Calculated properties

Within r2SCAN meta-GGA, C1 N4 Th2 (P-3m1, #164) is found to have a shear modulus of elasticity of 25 GPa and an E of 71 GPa.

Within r2SCAN meta-GGA, Ba4 Nb2 O12 W1 (R-3m, #166) is found to have a heat of formation of -3.09 eV atom⁻¹.

In3 P1 S2 (Immm, #71) was studied in r2SCAN meta-GGA, where its V/N equals 21.5 Å^3/atom.

Within PET-MAD, Ba1 P16 Pt16 Y15 (Fmm2, #42) (temperature: 1200) is found to have a maximum minus minimum axial CTE (300–1200 K, uMLIP MD) of 2.8 ×10⁻⁶ K⁻¹.

Within the study of a defect (r²SCAN, against HSE06's band edges), interstitial S in monoclinic HfO2 is found to have a ΔEf of the defect at midgap under optimal growth conditions for its formation of 4.96 eV and a ΔEf of the interstitial (EF at mid-gap, μ of the pure element) of 4.96 eV.

In the lab, Ni2MnSn (Fm-3m) shows a saturation moment per atom of 1.012 μB (saturation magnetisation). Within r2SCAN meta-GGA, full-Heusler Ni2MnSn is found to have a total magnetic moment per atom of 1.11 μ_B/atom.

ordered Mg0.5Cd0.25Zn0.25Se (Pmn21, #31) was studied in DD-r²SCANH with spin-orbit coupling, where its smallest vertical gap relative to the band gap Eg, both from DD-r2SCANH equals 0.00 eV.

Within r2SCAN meta-GGA, In1 Ni2 Tb2 (Cmmm, #65) (remark: 4f moments left out) is found to have a total magnetic moment per atom of 0.00 μ_B/atom.

B26 N27 Pd1 (P1, #1) was studied in HSE06 hybrid DFT, where its calculated band gap equals 1.67 eV.

Within the study of adsorption in HSE06 (starting from r²SCAN's structures), the (100) surface of ScHf3N4 (Pm-3m) (remark: on one of two sides that nearly tie) is found to have a HSE06 adsorption energy of H of -0.73 eV.

Within r2SCAN meta-GGA, rock-salt ScS (Fm-3m) is found to have a shear modulus of elasticity of 59 GPa and an E of 149 GPa.

Cd7 Cs8 F48 Fe1 In8 (Cm, #8) was studied in r2SCAN meta-GGA, where its shear modulus of elasticity equals 18 GPa and its E equals 45 GPa.

Experimentally, Ba2 O6 Sr1 U1 (perovskite type) has a formation enthalpy of -3257.3 kJ/mol (298.15 K, solution calorimetry). Within r²SCAN+rVV10, Ba2 O6 Sr1 U1 (P21/c, #14) is found to have a heat of formation of -3.39 eV atom⁻¹.

Within r²SCANh, Sn2 Te3 (R-3m, #166) is found to have a calculated band gap of 0.00 eV.

Within r²SCAN+rVV10, Se2 Te4 V3 (C2/m, #12) (remark: the magnetic order is undecided) is found to have a total magnetic moment per atom of 0.51 μ_B/atom.

ZnIn2SnO6 (R3) was studied in r2SCAN meta-GGA, where its K0 equals 164 GPa.

pyrochlore Bi2Os2O7 was studied in r2SCAN meta-GGA, where its D_calc equals 10.80 g/cm^3, its E_hull (compound itself excluded from the hull) equals 70 meV/atom, its cohesive energy Ec equals 4.84 eV atom⁻¹ and its Fermi-level density of states equals 0.24 per eV per atom.

Gd3 Hg5(111) (Cmcm, #63) was studied in RPBE (remark: on (111), N next to Gd, H to Gd and Hg), where its dissociative adsorption barrier of gas-phase NH3 (RPBE) equals 0.32 eV, its ΔE‡(NH3* dissociation, RPBE) equals 1.08 eV and its ETS for NH3 dissociation in RPBE equals 0.32 eV.

Within DFT (PBEsol), the (110) surface of CrNi27Si26 (Pm-3m) is found to have a specific surface energy of 0.87 J m-2.

The (010) surface of Ta3O6N (Cm) was studied in r²SCAN+rVV10, where its χ (semilocal DFT) equals 4.53 eV and its ionization energy (IE) calculated with a semilocal XC functional equals 7.04 eV.

BaLa2In2O7 (P42/mnm) was studied in r2SCAN meta-GGA, where its shear modulus of elasticity equals 56 GPa and its E equals 148 GPa.

Within r2SCAN meta-GGA, Ba2 Cd1 P2 (Cmc21, #36) is found to have a shear modulus of elasticity of 24 GPa and an E of 61 GPa.

Within r2SCAN meta-GGA, ordered Hf0.5Ti0.5Al3 (P4/mmm, #123) is found to have a D_calc of 4.93 g/cm^3, an E_hull (compound itself excluded from the hull) of 17 meV/atom, a cohesive energy Ec of 4.50 eV atom⁻¹ and a Fermi-level density of states of 0.35 per eV per atom.

Interstitial Co in monoclinic ZnP2 was studied in the study of a defect (r²SCAN, against HSE06's band edges), where its ΔEf of the defect at midgap under optimal growth conditions for its formation equals 2.50 eV and its ΔEf of the interstitial (EF at mid-gap, μ of the pure element) equals 1.65 eV.